DFT results

mTASK predicts that Cd$_{3}$LiO$_{4}$Rb (space group Cm, No. 8) has a mean electron mass of 0.33 m_e. GGA-PBEsol predicts that HfIn$_{3}$N$_{4}$ (space group Pm$\bar{3}$m, No. 221) has a lowest optical phonon at the zone centre (negative if imaginary) of 102.9 cm⁻¹. MACE-MPA-0 (machine-learned potential) predicts that tungsten diphosphide (WP$_{2}$) (space group C2/m, No. 12) has an energy of formation of -0.4 eV/atom. SCAN+rVV10 predicts that Co$_{4}$FeRu$_{3}$ (space group Im$\bar{3}$m, No. 229) has an energy of formation of 0.1 eV/atom. PET-MAD-S 1.6 (machine-learned potential) gives AuTiZr$_{2}$ (space group P4$_{2}$/mmc, No. 131) a lowest optical phonon at the zone centre (negative if imaginary) of 77.97 cm⁻¹. r²SCAN predicts that OS$_{3}$Si$_{2}$ (space group C2, No. 5) has a volume of 21 Å³/atom. WC predicts that CsO$_{2}$Sc (space group P6$_{3}$/mmc, No. 194) has a calculated smallest direct gap of 2.949 eV. LDA gives Al$_{4}$InP$_{2}$Sb$_{3}$ (space group Cm, No. 8) a volume of 25 Å³/atom. r²SCAN gives Ga$_{4}$N$_{2}$PSb (space group R3m, No. 160) a density of 5.436 g/cm³, a mean distance to the nearest neighbour of 2.159 Å, a lattice constant a of 3.265 Å, a lattice constant c of 45.63 Å and a mean distance from the N site to its 4 nearest neighbours of 1.979 Å. HISS gives SrMg2Zn2 (space group I4/mmm) a density of states within about 0.2 eV of the Fermi level of 0.485 states/eV per atom. r2SCAN+rVV10 predicts that BN (space group P-6m2) has a calculated smallest direct gap of 5.090 eV. Experiment gives BN (hexagonal (h-BN), P63/mmc) a smallest direct gap of 6.4 eV (film, 300 K, photocurrent spectroscopy). G0W0+BSE predicts that macedonite (lead titanate) ((110) plane strained biaxially by +2%) has a binding energy of the lowest direct exciton of 0.343 eV and a refractive index at 589 nm with excitons of 2.384. Experimentally, unstrained PbTiO3 (P4mm) has a refractive index of 2.6977 (at 589 nm). r²SCAN predicts that WZr$_{3}$ (space group Pm$\bar{3}$n, No. 223) has a density of 9.194 g/cm³, a mean distance to the nearest neighbour of 2.825 Å, a lattice constant a of 5.488 Å and a mean distance from the Zr site to its 14 nearest neighbours of 3.189 Å. GGA-PBEsol predicts that Rh$_{9}$TiZr$_{2}$ (space group P$\bar{3}$m1, No. 164) has a bulk modulus of 245 GPa. r²SCAN gives β-magnesium silver antimonide (space group P4/nmm, No. 129) ((100) plane strained biaxially by +0.75%) a volume of 22 Å³/atom. Experiment gives unstrained MgAgSb (I-4c2) a volume of 22.27 Å³/atom (diffraction). MACE-MPA-0+D3(BJ) (machine-learned potential) predicts that Cl$_{2}$O$_{4}$PbSb$_{2}$Sr (space group Amm2, No. 38) has a volume of 19 Å³/atom.